SevenNet-0 (machine-learned potential) gives tetragonal ruthenium nickel germanide RuNiGe₂ (space group #123) (+3% biaxial strain in the (001) plane, other dimensions held) a softest optical mode frequency at q = 0 (negative if unstable) of -87.50 1/cm. PET-MAD-S 1.6+D3(BJ) (machine-learned potential) gives tetragonal calcium bismuth tantalum oxide Ca₃BiTaO₇ (space group #107) (at 2 GPa) an average volume per atom of 15.3 Å3/atom. HSEsol gives trigonal BIn₅N₆ (space group #156) a calculated band gap of 0.77 eV. LDA predicts that tetragonal CGePb₂ (space group #115) (remark: without LO-TO splitting) has a maximum zone-center phonon frequency (no LO-TO splitting) of 450 1/cm. r²SCAN predicts that monoclinic Ni-Ag-Cu compound NiAgCu₂ (space group #3) has a calculated band gap of 0.00 eV. In the lab, unstrained SiC (3C, F-43m) shows a smallest direct gap of 6.0 eV (298 K). PBE0@PBE predicts that 2H-SiC (space group P63mc) (-1% biaxial strain in the (0001) plane) has a calculated min. direct gap of 5.840 eV. EAM (force field) predicts that C15 Cu₂Mg (at 5 GPa) has a softest optical mode frequency at q = 0 (negative if unstable) of 96.07 1/cm. GGA-PBEsol gives monoclinic Ge₂Sb₂Te₅ (space group #8) (+1% biaxial strain in the (001) plane) an average in-plane stress (tensile positive) of 1.005 GPa. PBE+U gives orthorhombic cesium manganese indium fluoride CsMnInF₆ (space group #74) an a of 7.740 Å, a unit-cell parameter b of 7.988 Å and a cell parameter along the c axis of 11.19 Å. Measurements on BaTiO3 (R3m) find a volume of 12.84 Å³/atom (diffraction). CHGNet 0.3.0 (machine-learned potential) predicts that tetragonal barium titanium oxide BaTiO₃ (space group #87) has an average volume per atom of 15.9 Å3/atom. PBE+D4 predicts that rock salt CdS (space group #225) (started as rocksalt) has an energy relative to zinc blende of 52.36 meV atom⁻¹. GGA-PBEsol predicts that ScInN2 (space group Pmn21) has a softest optical mode frequency at q = 0 (negative if unstable) of 97.35 1/cm, a mean high-frequency relative permittivity of 6.977 and an orientationally averaged refractive index in the long-wavelength limit of 2.641. LDA gives tetragonal lithium gallium oxide LiGaO₂ (space group #141) a direction-averaged hole mass m_h (harmonic mean) of 1.345 m_e. rigid-ion Morse (force field) gives BaCaTi2O6 (space group P4mm) (-2% biaxial strain in the (001) plane) (remark: doubtful: it relaxed to a cell whose proportions differ from the given one's by over 8%) a strain energy per atom of 8.114 meV atom⁻¹ and an average in-plane stress (tensile positive) of -5.541 GPa. r²SCAN predicts that trigonal ordered Ga₀.₅Al₀.₅P (space group #156) (-0.8% uniaxial strain along [0001]) has a softest optical mode frequency at q = 0 (negative if unstable) of 97.83 1/cm. As measured, unstrained B3BiO6 (C2) has a highest zone-centre phonon of 1484 cm⁻¹ (single crystal, 300 K, polarized infrared reflectivity). PET-MAD-S 1.6 (machine-learned potential) predicts that α-B₃BiO₆ (+1.5% biaxial strain in the (100) plane) (remark: doubtful: it relaxed to a cell whose proportions differ from the given one's by over 8%; without LO-TO splitting) has a maximum zone-center phonon frequency (no LO-TO splitting) of 1434 1/cm. SevenNet-0 (machine-learned potential) gives ferroelectric LiNbO3 (space group R3c) (+2.4% uniaxial strain along [11-20], other dimensions held) a strain energy per atom of 2.913 meV atom⁻¹ and a σ (uniaxial, tension positive) of 3.365 GPa. GGA-PBE predicts that monoclinic platinum nickel silicide PtNi₃Si₄ (space group #6) (+1.5% uniaxial strain along [010]) has a maximum first-shell bond length around platinum of 2.799 Å and an average Poisson strain of -0.593 %. r²SCAN gives hexagonal S₂Se₂TiW (space group #187) (remark: doubtful: it includes the strain energy of another functional's geometry) a formation energy per atom of -0.96 eV/atom. GGA-PBE predicts that beta-BMn (spins ferromagnetic) has an electronic density of states near the Fermi level (within about 0.2 eV) of 0.470 states/eV per atom, a spin polarization near the Fermi level of 26.72 % and a maximum spin magnetic moment on a single atom of 1.847 μ_B. GGA-PBE predicts that tetragonal ordered Si₀.₂₅Ge₀.₇₅ (space group #115) (+2.4% biaxial strain in the (001) plane) has an average volume per atom of 23.8 Å3/atom. PET-OMat-S (machine-learned potential) gives orthorhombic hafnium zirconium nitride HfZrN (space group #65) a softest optical mode frequency at q = 0 (negative if unstable) of -91.20 1/cm. rev-vdW-DF2 gives trigonal Ge₂Sc₂Te₅ (space group #164) an a of 4.169 Å, a cell parameter along the c axis of 17.06 Å, a calculated density of 5.645 g/cc, a mean nearest-neighbour (NN) spacing of 2.916 Å, a minimum first-shell coordination distance d_min of Sc of 2.843 Å and a maximum first-shell bond length around scandium of 3.065 Å. In experiments on unstrained TiO2 (anatase, I41/amd), the hole mass is 0.8 m_e. GGA-PBE predicts that O₂Ti(B) (space group #12) (+2% uniaxial strain along [010]) has a direction-averaged hole mass m_h (harmonic mean) of 3.600 m_e, a strain energy per atom of 3.225 meV atom⁻¹ and a σ (uniaxial, tension positive) of 4.402 GPa.